Computed values

- tetragonal Sr-Fe-Pb-Bi compound SrFePbBi [#139]: PW91 (remark: not the ground state) magnetic moment per atom 0.63 μB/atom
- tetragonal TaSbO5 [#107], at 3 GPa: DFT-PBE average volume per atom 18.3 Å^3/atom
- orthorhombic sodium iron oxide (Na2FeO3) [#36], +0.5% biaxial strain in the (001) plane: LDA+U maximum site-projected spin moment 3.205 μB, total energy per atom referenced to zero strain 0.230 meV atom⁻¹, half-trace of the in-plane stress tensor (compression negative) 0.561 GPa
- tetragonal calcium copper tin oxide (CaCuSnO4) [#107], at 1.5 GPa: DFT-PBEsol average volume per atom 11.5 Å^3/atom
- rhombohedral ordered In1.5Al0.5O3 [#146]: DFT-PBEsol (remark: doubtful) hole effective mass mh* harmonically averaged over directions 2.467 m0
- rhombohedral ordered CdSe0.5Te0.5 [#166]: DFT-PBEsol mass density 7.255 g/cm³, average nearest-neighbour interatomic distance 2.878 Å, unit-cell parameter a 4.089 Å, c 20.46 Å, average Cd-site bond length (6 nearest neighbors) 2.914 Å
- trigonal cadmium magnesium oxide (CdMg5O6) [#156], at 8 GPa: MACE-MPA-0 (machine-learned potential) average volume per atom 12.1 Å^3/atom
- hexagonal ordered W0.5Mo0.5Te2 [#187], -2.4% biaxial strain in the (0001) plane, other dimensions held: rev-vdW-DF2 half-trace of the in-plane stress tensor (compression negative) -4.224 GPa
- cubic silver tin chloride (Ag2SnCl6) [#225]: DFT-PBE theoretical lowest direct bandgap 1.771 eV
- tetragonal ordered Ba0.5Sr0.5TiO3 [#123], -3% biaxial strain in the (110) plane: rigid-ion Morse (force field) total energy per atom referenced to zero strain 26.19 meV atom⁻¹, half-trace of the in-plane stress tensor (compression negative) -11.75 GPa
- hexagonal hafnium mononitride (HfN) [#194]: DFT-PBEsol unit-cell parameter a 3.120 Å, c 5.379 Å, mass density 14.10 g/cm³, average nearest-neighbour interatomic distance 2.248 Å, d_min(Hf–any atom) 2.248 Å; vs experiment: HfN (cubic, Fm-3m): density = 13.8 g/cm³ (298 K)
- monoclinic ordered Ta0.5Nb0.5W [#12], C2/m order with 67% unlike pairs: PET-OMat-S (machine-learned potential) K0 230 GPa
- orthorhombic Ga2AlAs2Sb [#44], +2.25% uniaxial strain along [100], other dimensions held: PBE0@PBE theoretical lowest direct bandgap 1.520 eV
- orthorhombic titanium niobium sulfide (TiNbS4) [#65]: PET-OMat-S (machine-learned potential) Debye temperature (elastic) 330.6 K
- orthorhombic ordered Sn0.25Ge0.125Si0.625 [#35]: PET-OMat-S (machine-learned potential) (remark: without LO-TO splitting) ω_max(Γ) 441 cm⁻¹
- AlB2-type zirconium boride: DFT-r2SCAN average volume per atom 10.3 Å^3/atom; vs experiment: volume = 10.18 Å³/atom (diffraction)
- orthorhombic GeHfO3 [#38]: DFT-r2SCAN ΔHf -2.62 eV atom⁻¹
- tetragonal ordered Ba0.5Ca0.5HfO3 [#121]: DFT-PBE (remark: doubtful) hole effective mass mh* harmonically averaged over directions 1.343 m0
- monoclinic ordered TiVW0.5Mo0.5 [#12]: SevenNet-0 (machine-learned potential) softest optical mode frequency at q = 0 (negative if unstable) 59.99 cm⁻¹
- tetragonal hafnium tungsten cobalt silicide (HfWCoSi2) [#119]: DFT-PBEsol unit-cell parameter a 3.726 Å, c 10.63 Å, mass density 10.74 g/cm³, average nearest-neighbour interatomic distance 2.446 Å, d_min(W–first shell) 2.404 Å, longest W–X distance (X = first-shell neighbor) 2.635 Å
- rhombohedral NaAgClBr [#160], +1% biaxial strain in the (0001) plane: DFT-PBE static dielectric constant ε0 11.5
- rhombohedral Si2C3 [#160]: DFT-PBEsol density of states N(E) averaged over approximately EF ± 0.2 eV 0.100 states/eV per atom
- monoclinic V-Mo-Ni compound V3MoNi8 [#12]: DFT-PBEsol d_min(Ni–first shell) 2.482 Å, longest Ni–X distance (X = first-shell neighbor) 2.576 Å
- orthorhombic ordered PtGe0.5Si0.5 [#26]: revTPSS (remark: doubtful: it includes the strain energy of another functional's geometry) ΔHf -0.59 eV atom⁻¹